When ZnReF6 (R-3) is calculated with r2SCAN, the lattice constant a is 5.080 Å, the lattice constant c is 13.92 Å, the density is 5.853 g/cm³, the mean distance to the nearest neighbour is 1.968 Å and the shortest distance between two atoms is 1.961 Å.
We ran r2SCAN on a Cl substitutional on O (next to 2 Al) in brownmillerite Ca2MnAlO5 (1/20 substitution) and found that its lattice constant a is 15.15 Å, its lattice constant b is 5.542 Å, its lattice constant c is 5.368 Å, its mean distance from the doped site to its 2 nearest neighbours is 2.342 Å and its change in volume per atom is 5.160 %.
When Au3Ag2Sn2 (C2/m) is calculated with PBEsol, the lattice constant a is 10.20 Å, the lattice constant b is 4.101 Å, the lattice constant c is 6.562 Å, the density is 13.01 g/cm³, the mean distance to the nearest neighbour is 2.813 Å and the β of the conventional cell is 103.8 °.
When Ge6S3SeTe2 (Pm) is calculated with PBEsol, the lattice constant a is 6.934 Å, the lattice constant b is 3.923 Å and the lattice constant c is 9.778 Å.
We ran PBEsol on a slab cut parallel to the (100) plane of YMnPdSi2 (with a thickness of about 8 Å) and found that its lattice constant a is 4.006 Å, its lattice constant b is 9.794 Å, its mean distance to the nearest neighbour is 2.489 Å and its height between the outermost atoms is 6.355 Å.
When a Ta substitutional on Sc in ScZrGa4 (Imm2) (x_Ta = 12.5%) is calculated with r2SCAN, the lattice constant a is 3.994 Å, the lattice constant b is 6.603 Å, the lattice constant c is 7.912 Å, the mean distance from the doped site to its 10 nearest neighbours is 2.913 Å and the change in volume per atom is -0.775 %.
We ran HSE06 on a Sb substitutional on Te in Ag2Al2Se3Te (C2) (1/4 substitution) and found that its lattice constant a is 12.58 Å, its lattice constant b is 6.079 Å, its lattice constant c is 6.146 Å, its mean distance from the doped site to its 4 nearest neighbours is 2.686 Å and its change in volume per atom is 0.014 %.
We ran PBEsol on Cr substituting for Mn in MnFe4B2P (Fmmm) (1 in 4) and found that its lattice constant a is 7.668 Å, its lattice constant b is 7.677 Å, its lattice constant c is 10.04 Å, its mean distance from the doped site to its 4 nearest neighbours is 2.172 Å and its change in volume per atom is -0.053 %.
When a W substitutional on Se in β-InSe (P6_3/mmc) (1/16 substitution) is calculated with r²SCAN+rVV10, the lattice constant a is 4.023 Å, the lattice constant c is 16.23 Å, the mean distance from the doped site to its 3 nearest neighbours is 2.684 Å and the change in volume per atom is -4.277 %.
We ran r2SCAN on GaAlN2 (P3m1) and found that its lattice constant a is 3.146 Å and its lattice constant c is 20.36 Å.
When a slab cut parallel to the (001) plane of Y4Ga2N (~15 Å thick, indexed on the ordered crystal's axes) is calculated with PBEsol, the lattice constant a is 4.613 Å, the mean distance to the nearest neighbour is 2.547 Å and the height between the outermost atoms is 12.16 Å.
When Fe13Ge3 (Pm-3m) is calculated with PBEsol, the lattice constant a is 5.626 Å. Experimentally, it has a = 5.763 Å.
We ran r²SCAN+D3(BJ) on GeS2O8 (C2/m) and found that its lattice constant a is 9.233 Å, its lattice constant b is 6.786 Å and its lattice constant c is 4.445 Å.
When HgZnSeTe (Pmn21) is calculated with r2SCAN, the lattice constant a is 4.295 Å, the lattice constant b is 8.748 Å, the lattice constant c is 6.075 Å, the density is 6.875 g/cm³, the mean distance to the nearest neighbour is 2.569 Å and the shortest distance between two atoms is 2.473 Å.
When fergusonite LuNbO4 (C2/c) is calculated with HSE06, the lattice constant a is 6.982 Å, the lattice constant b is 10.86 Å, the lattice constant c is 5.039 Å, the density is 7.729 g/cm³, the mean distance to the nearest neighbour is 1.937 Å and the β of the conventional cell is 131.7 °. In the lab, it shows a = 6.981, b = 10.827, c = 5.041 Å (single crystal, single-crystal X-ray diffraction, on the paper's own axes).
When CsRb2Au3As2 (R-3m) is calculated with HSE06, the lattice constant a is 6.493 Å, the lattice constant c is 20.88 Å, the density is 6.826 g/cm³, the mean distance to the nearest neighbour is 2.929 Å and the mean distance from As to its 3 nearest neighbours is 2.497 Å.